Simulation summary

DFT-PBE gives La3ScO6 in P3m1 a calculated band-gap energy of 3.36 eV.
DFT-PBEsol gives GeO8Ti3 in #6 (uniaxial strain ∥ [010]: +2%) an orientationally averaged effective hole mass (harmonic average) of 2.095 m0, a strain energy of 2.238 meV atom⁻¹ and a stress along the uniaxial loading direction (positive for tension) of 2.610 GPa.
HSE06@PBE gives BaPbO3 in Imma (+2.4% biaxial strain in the (001) plane) (remark: doubtful: the step to a band edge, which was taken from another method's bands, may not hold here) a calculated minimum vertical band gap of 0.439 eV.
CHGNet 0.3.0 (machine-learned potential) gives LaBiFe2O6 in R3 a volume per atom of 12.7 Å³/atom.
DFT-PBEsol gives fcc Cu a volume per atom of 11.2 Å³/atom. In experiments on it, the volume is 11.81 Å³/atom (diffraction).
vdW-DF-C09 gives GaHg4O8V in #22 (+3.6% shear deformation between [001] and [010]) (remark: doubtful: the differences between the cells may be largely numerical noise or rounding) an average electron effective mass of 0.40 m0.
PBEsol+SOC gives Ta2W in #69 (uniaxial strain ∥ [100]: +1.5%) a D(E) averaged from about 0.2 eV below to about 0.2 eV above EF of 0.922 states/eV per atom and a ⟨vF⟩ of 5.477 10⁵ m/s.
DFT-PBE gives NiPt in #166 a volume per atom of 13.6 Å³/atom.
PBE+D3(BJ) predicts that MoReS2Te2 in #156 (uniaxial strain ∥ [0001]: -0.8%) has a mean transverse normal strain of 0.108 %.
GFN1-xTB (tight binding) gives a sheet of Ti2S3Se a calculated band-gap energy of 0.50 eV.
PET-OMat-S (machine-learned potential) predicts that ordered In0.5Al0.5P in #115 has a volume per atom of 23.4 Å³/atom.
DFT-PBE gives zinc blende BiIn a calculated band-gap energy of 0.00 eV.
SevenNet-l3i5 (machine-learned potential) predicts that IrNi2Si6 in #139 has a volume per atom of 14.1 Å³/atom.
DFT-PBEsol gives Pd2Si in Fm-3m (remark: without LO-TO splitting) a maximum zone-center phonon frequency (no LO-TO splitting) of 326 cm-1.
DFT-PBE gives CoF4Li in #14 (uniaxial strain ∥ [100]: +2%) (remark: not the ground state) a net magnetic moment μ of 0.67 Bohr magnetons per atom.
revPBE predicts that Ag2Te in #216 (under 1 GPa) (remark: doubtful: the average over energy may be far from the value at the Fermi level itself, and can even change the other way) has a D(E) averaged from about 0.2 eV below to about 0.2 eV above EF of 0.100 states/eV per atom.
HSE06@PBE gives BeCd2HgTe4 in #6 a calculated band-gap energy of 1.27 eV.
MACE-MPA-0+D3(BJ) (machine-learned potential) gives ordered Mg0.5Zn0.5O in #115 a ΔHf of -2.20 eV per atom.
EAM (force field) gives Co2FeNi in #25 (remark: without LO-TO splitting) a maximum zone-center phonon frequency (no LO-TO splitting) of 308 cm-1.
DFT-PBEsol predicts that As2In6P3Sb in #115 has an arithmetic mean of the Voigt and Reuss shear moduli of 26.97 GPa, a Hill-averaged Young's modulus of 70.03 GPa, an elastic constant C11 of 98.79 GPa, an elastic constant C12 of 29.66 GPa, an elastic constant C13 of 45.59 GPa and an elastic constant C33 of 81.50 GPa.
DFT-PBE gives ordered Ga0.5Al0.5 in #221 (remark: doubtful) a ⟨vF⟩ of 14.38 10⁵ m/s and an energy relative to the Aem2 phase of 16.83 meV atom⁻¹.
DFT-PBEsol predicts that AlC2W3 in #194 ([0001] axis strained by -2.4%, remaining dimensions unchanged) has a D(E) averaged from about 0.4 eV below to about 0.4 eV above EF of 0.628 states/eV per atom, a strain energy of 9.276 meV atom⁻¹ and a stress along the uniaxial loading direction (positive for tension) of -10.29 GPa.
PET-OMAD-S (machine-learned potential) predicts that ordered Ge0.25Si0.75 in #8 (under biaxial strain of -1% in the (001) plane) has a volume per atom of 20.3 Å³/atom.
DFT-PBE predicts that CHf in #186 has an average electron effective mass of 0.42 m0.